Calculated properties

- Mn₄Ta₂O₉ in P3̄c1, #165: HSE06 hybrid DFT calculated minimum direct band gap 4.05 eV, bandgap calculated with spin–orbit coupling (SOC) 4.02 eV; vs expt.: band gap 3.5 eV (powder, UV-vis diffuse reflectance)
- Ta₂Be in I4/mcm, #140, (211) slab: r2SCAN meta-GGA vacuum work function 4.53 eV